* Na<sub>3</sub>ScI<sub>6</sub> (Fm-3m): HSE06 hybrid DFT computed energy band gap 3.32 eV
* BaNi2P2 (I4/mmm), -2% biaxial strain in the (001) plane: r2SCAN meta-GGA computed energy band gap 0.00 eV; vs measured: unstrained BaNi2P2 (I4/mmm): band gap 0 eV (a metal, no gap)
* SbNbP2Cl2 (P3m1): DFT-LDA computed energy band gap 0.00 eV
* MnVO4 (P21/c), +0.8% biaxial strain in the (010) plane: GGA-PBE computed energy band gap 0.00 eV
* silicon(IV) oxide (SiO<sub>2</sub>) (I4<sub>1</sub>/amd), -0.8% uniaxial strain along [100]: r2SCAN meta-GGA computed energy band gap 6.73 eV; vs measured: unstrained SiO2 (phase not stated): band gap 9.0 eV (indirect)
* GaInO3 (R32), -1.5% uniaxial strain along [0001]: HSE06@PBE computed energy band gap 3.25 eV; vs measured: unstrained GaInO3 (β-Ga2O3 type, C2/m): band gap 3.3 eV (approximate)
* HfZrTi<sub>2</sub>S<sub>8</sub> (Pm): GW (G0W0@PBE) computed energy band gap 1.16 eV
* h-boron nitride: HSE06 hybrid DFT computed energy band gap 4.79 eV; vs measured: band gap 6.4 eV (hexagonal, approximate)